DFT results

KGaSe2 [I4/mcm] was studied in HSE, where its E_f equals -1.06 eV atom⁻¹.

Within r²SCAN, SrRuO4 [P-6] is found to have an average volume per atom of 16.6 Å3/atom.

Within r²SCAN, a (10-10)-oriented surface of Zr2Sn [P63/mmc, No. 194] is found to have a work function φ of 3.61 eV.

Ti4Al3Si [I4/mmm, No. 139] was studied in r²SCAN, where its E_f equals -0.48 eV atom⁻¹.

Within r²SCAN, La3NbO7 [Cmcm, No. 63] is found to have an average volume per atom of 15.0 Å3/atom. In the lab, it shows a volume of 15.01 Å³/atom (diffraction).

A (01-11)-oriented surface of ordered TaRu2Sn0.5Ge0.5 [P-3m1, No. 164] was studied in r²SCAN (remark: perhaps lowered by a distortion), where its surface formation energy equals 1.80 J m-2.

MnFeSi2 [Fm-3m, No. 225] was studied in r²SCAN, where its maximum local magnetic moment equals 0.30 μB, its volume magnetization μ_0M equals 0.14 T, its absolute spin polarisation at the Fermi level equals 50 % and its energy advantage of parallel spin alignment over the best alternative arrangement equals 4 meV per magnetic atom.

Within rev-vdW-DF2, CaSnF6 [R-3, No. 148] is found to have an E_f of -3.15 eV atom⁻¹.

Sc2O2Se [P21/m, No. 11] was studied in HSE, where its computed minimum direct energy gap equals 3.47 eV, its computed SOC-corrected band gap equals 2.96 eV, its density ρ equals 4.33 g/cm3 and its E_hull (compound itself excluded from the hull) equals -3 meV/atom.

Within HSEsol, Ca4Mg3Zn8Os(CO3)16 [R-3, No. 148] is found to have a computed SOC-corrected band gap of 2.59 eV, a density ρ of 4.04 g/cm3 and an E_hull (compound itself excluded from the hull) of 29 meV/atom.

SrRuO3 [P321] was studied in r²SCAN, where its E_f equals -2.00 eV atom⁻¹.

BeB12H12 [I4/mcm, No. 140] was studied in r²SCAN, where its average volume per atom equals 12.0 Å3/atom.

A (130)-oriented surface of CuGa15As15I [Cm, No. 8] was studied in r²SCAN, where its surface formation energy equals 0.53 J m-2.

Within r²SCAN, Mg6HfO8 [Fm-3m, No. 225] is found to have a computed minimum direct energy gap of 5.34 eV.

Within r²SCAN, W5Ge3 [P4mm] is found to have a weighted surface energy γ̄ (Wulff shape) of 1.42 J m-2, a fraction of the Wulff shape covered by the predominant {hkl} family of 40 %, a flatness of the equilibrium crystal habit of 1.59, a Wulff shape elongation of 1, a sphericity (Wulff construction) of 0.83 and an E_form (5 nm NP) of 0.433 eV atom⁻¹.

Within r²SCAN, Cu2ThSe3 [Cmcm, No. 63] is found to have a modulus of elasticity in shear of 26 GPa and a Young's modulus (Y) of 70 GPa.